Simulation summary

GeSe₄Sn₃ in Cm (under an applied pressure of 2 GPa) was studied in rev-vdW-DF2, where its density equals 6.095 g/cm³, its mean distance to the nearest neighbour equals 2.814 Å and its mean distance from the Se site to its first shell of neighbours equals 2.883 Å.
TiSiC2 in P3m1 was studied in PBE, where its density equals 3.513 g/cm³, its mean distance to the nearest neighbour equals 1.947 Å, its lattice constant a equals 3.200 Å, its lattice constant c equals 10.66 Å and its mean distance from the Ti site to its 4 nearest neighbours equals 2.015 Å.
Sc3Y2N5 in R-3m was studied in PBE, where its density equals 4.966 g/cm³, its mean distance to the nearest neighbour equals 2.322 Å, its lattice constant a equals 3.309 Å, its lattice constant c equals 40.49 Å and its mean distance from the Y site to its 6 nearest neighbours equals 2.394 Å.
Ba3ZrSn2O9 in P4/mmm was studied in PBE, where its density equals 6.630 g/cm³, its mean distance to the nearest neighbour equals 2.263 Å, its lattice constant a equals 4.204 Å, its lattice constant c equals 12.54 Å and its mean distance from the Sn site to its 5 nearest neighbours equals 2.093 Å.
Within rev-vdW-DF2, SSeZr in P3m1 is found to have a density of 4.709 g/cm³, a mean distance to the nearest neighbour of 2.608 Å, a lattice constant a of 3.709 Å, a lattice constant c of 5.986 Å and a mean distance from the Zr site to its 6 nearest neighbours of 2.632 Å.
HfO₈SiSn₂ in C2 was studied in PBE, where its density equals 3.793 g/cm³, its mean distance to the nearest neighbour equals 1.819 Å, its lattice constant a equals 7.931 Å, its lattice constant b equals 7.889 Å, its lattice constant c equals 8.004 Å and its β of the conventional cell equals 90.61 °.
Zr (zirconium) in Ibam was studied in r2SCAN, where its density equals 6.457 g/cm³, its mean distance to the nearest neighbour equals 3.022 Å, its lattice constant a equals 5.451 Å, its lattice constant b equals 8.312 Å, its lattice constant c equals 6.212 Å and its shortest distance from Zr to another atom equals 2.981 Å. Experiment gives Zr (P63/mmc) a density of 6570 kg/m³ (300 K).
Within PBEsol, IrAl3 in Pmm2 is found to have a density of 7.909 g/cm³, a mean distance to the nearest neighbour of 2.650 Å, a lattice constant a of 2.893 Å, a lattice constant b of 4.330 Å, a lattice constant c of 4.578 Å and a mean distance from the Al site to its 12 nearest neighbours of 2.732 Å.
Nb₄NiSi in P4/mcc was studied in PBE, where its density equals 7.895 g/cm³, its mean distance to the nearest neighbour equals 2.579 Å, its lattice constant a equals 6.227 Å, its lattice constant c equals 4.972 Å and its mean distance from the Ni site to its 10 nearest neighbours equals 2.598 Å.
PbCl₂ (lead(II) chloride) in Fm3̄m was studied in PBEsol, where its density equals 5.568 g/cm³, its mean distance to the nearest neighbour equals 2.998 Å, its lattice constant a equals 6.923 Å and its mean distance from the Pb site to its 8 nearest neighbours equals 2.998 Å. As measured, PbCl2 (cotunnite, Pnma) has a density of 5.9 g/cm³.
Within PBEsol, HfSe₈Zr₃ in Amm2 is found to have a density of 6.469 g/cm³, a mean distance to the nearest neighbour of 2.665 Å, a lattice constant a of 4.590 Å, a lattice constant b of 9.156 Å, a lattice constant c of 13.24 Å and a mean distance from the Se site to its first shell of neighbours of 2.946 Å.
Within r2SCAN, HfSi₂ (hafnium disilicide) in Fm3̄m is found to have a density of 6.434 g/cm³, a mean distance to the nearest neighbour of 2.699 Å, a lattice constant a of 6.234 Å and a shortest distance from Hf to another atom of 2.699 Å. When HfSi2 (Cmcm) is measured, the density is 7.98 g/cm³ (theoretical density).
GeSSe in P2/m was studied in PBE+D3(BJ), where its density equals 4.869 g/cm³, its mean distance to the nearest neighbour equals 2.474 Å, its lattice constant a equals 5.881 Å, its lattice constant b equals 3.507 Å, its lattice constant c equals 6.074 Å and its β of the conventional cell equals 90.59 °. Experimentally, GeSSe (α) has a density of 4 g/cm³.
Bi₂Cd in I4/mmm was studied in PBE+D3(BJ), where its density equals 10.53 g/cm³, its mean distance to the nearest neighbour equals 3.312 Å, its lattice constant a equals 3.388 Å, its lattice constant c equals 14.58 Å and its mean distance from the Cd site to its 8 nearest neighbours equals 3.312 Å.
Within PBE, Ge₄N₄OS in Cm is found to have a density of 4.357 g/cm³, a mean distance to the nearest neighbour of 1.864 Å, a lattice constant a of 5.817 Å, a lattice constant b of 10.02 Å, a lattice constant c of 5.163 Å and a β of the conventional cell of 90.73 °.
Within PBE+D3(BJ), FPW in P6̄m2 is found to have a density of 8.783 g/cm³, a mean distance to the nearest neighbour of 2.411 Å, a lattice constant a of 2.817 Å, a lattice constant c of 12.86 Å and a mean distance from the F site to its 3 nearest neighbours of 2.300 Å.
EuSrSe2 in P4/mmm was studied in PBE, where its density equals 5.505 g/cm³, its mean distance to the nearest neighbour equals 3.105 Å, its lattice constant a equals 4.391 Å, its lattice constant c equals 6.219 Å and its mean distance from the Se site to its 6 nearest neighbours equals 3.107 Å.
Within PBEsol, CoFe₂Pd₅ in P4/mmm is found to have a density of 10.80 g/cm³, a mean distance to the nearest neighbour of 2.652 Å, a lattice constant a of 5.365 Å, a lattice constant c of 3.755 Å and a mean distance from the Pd site to its 12 nearest neighbours of 2.677 Å.
BaGe₃O₉Sr₂ in P4/mmm was studied in r2SCAN, where its density equals 6.560 g/cm³, its mean distance to the nearest neighbour equals 2.072 Å, its lattice constant a equals 3.847 Å, its lattice constant c equals 11.54 Å and its mean distance from the Ge site to its 6 nearest neighbours equals 1.923 Å.
Within PBE, vacancy-ordered double perovskite cesium hexachlorotungstate(IV) is found to have a density of 3.725 g/cm³, a mean distance to the nearest neighbour of 2.692 Å, a lattice constant a of 10.57 Å and a mean distance from the W site to its 6 nearest neighbours of 2.390 Å. When Cs2WCl6 (Fm-3m) is measured, a = 10.245 Å (293 K, diffraction).
CoFeO₆Sb₂ in R3 was studied in PBEsol, where its density equals 6.607 g/cm³, its mean distance to the nearest neighbour equals 1.960 Å, its lattice constant a equals 5.423 Å, its lattice constant c equals 13.45 Å and its mean distance from the Co site to its 6 nearest neighbours equals 1.916 Å.
Within PBE, Be₃CoO₄ in Amm2 (remark: not the ground state) is found to have a density of 3.651 g/cm³, a mean distance to the nearest neighbour of 1.668 Å, a lattice constant a of 2.765 Å, a lattice constant b of 6.749 Å, a lattice constant c of 7.310 Å and a mean distance from the Co site to its 4 nearest neighbours of 1.929 Å.
Within PBEsol, GeO₇Sc₂Si in Cm is found to have a density of 3.824 g/cm³, a mean distance to the nearest neighbour of 1.753 Å, a lattice constant b of 8.612 Å, a lattice constant c of 4.823 Å, a β of the conventional cell of 102.4 ° and a mean distance from the Sc site to its 6 nearest neighbours of 2.120 Å.
Na2S in Pnma was studied in PBEsol, where its density equals 2.056 g/cm³, its mean distance to the nearest neighbour equals 2.771 Å, its lattice constant a equals 7.072 Å, its lattice constant b equals 4.277 Å, its lattice constant c equals 8.336 Å and its shortest distance from Na to another atom equals 2.725 Å. Measurements on Na2S (Fm-3m) find a density of 1.86 g/cm³ (298 K).
Within PBE, CoPt in Pm-3m is found to have a density of 15.37 g/cm³, a mean distance to the nearest neighbour of 2.613 Å, a lattice constant a of 3.017 Å and a mean distance from the Pt site to its 8 nearest neighbours of 2.613 Å. In experiments on CoPt (phase not stated), the density is 15.7 g/cm³ (X-ray density).
Br₆CdPbRb₂ in P4/mmm was studied in PBEsol, where its density equals 4.399 g/cm³, its mean distance to the nearest neighbour equals 2.979 Å, its lattice constant a equals 5.724 Å, its lattice constant c equals 11.18 Å and its mean distance from the Br site to its first shell of neighbours equals 2.815 Å.
C₅GePb₆ in R3 was studied in PBEsol, where its density equals 9.498 g/cm³, its mean distance to the nearest neighbour equals 2.322 Å, its lattice constant a equals 6.648 Å, its lattice constant c equals 18.85 Å and its mean distance from the Pb site to its first shell of neighbours equals 2.313 Å.
AlAs₅In₄PTi in Cm was studied in PBE, where its density equals 4.770 g/cm³, its mean distance to the nearest neighbour equals 2.563 Å, its lattice constant a equals 18.52 Å, its lattice constant b equals 4.247 Å, its lattice constant c equals 8.570 Å and its β of the conventional cell equals 103.9 °.
CoCu3Al8 in C2 was studied in PBE, where its density equals 4.415 g/cm³, its mean distance to the nearest neighbour equals 2.469 Å, its lattice constant a equals 7.623 Å, its lattice constant b equals 6.016 Å, its lattice constant c equals 7.841 Å and its β of the conventional cell equals 103.1 °.
Within PBE, stannite-type CuGaSe₄Zn₂ is found to have a density of 5.198 g/cm³, a mean distance to the nearest neighbour of 2.454 Å, a lattice constant a of 5.712 Å, a lattice constant c of 11.36 Å and a mean distance from the Ga site to its 4 nearest neighbours of 2.464 Å.
AgAl₃Ni₂ in P2/m was studied in r2SCAN, where its density equals 6.351 g/cm³, its mean distance to the nearest neighbour equals 2.471 Å, its lattice constant a equals 4.294 Å, its lattice constant b equals 2.890 Å, its lattice constant c equals 6.486 Å and its β of the conventional cell equals 95.87 °.
Within PBE, GeSi₂ in P3m1 is found to have a density of 3.309 g/cm³, a mean distance to the nearest neighbour of 2.397 Å, a lattice constant a of 3.935 Å, a lattice constant c of 9.638 Å and a mean distance from the Ge site to its 4 nearest neighbours of 2.420 Å.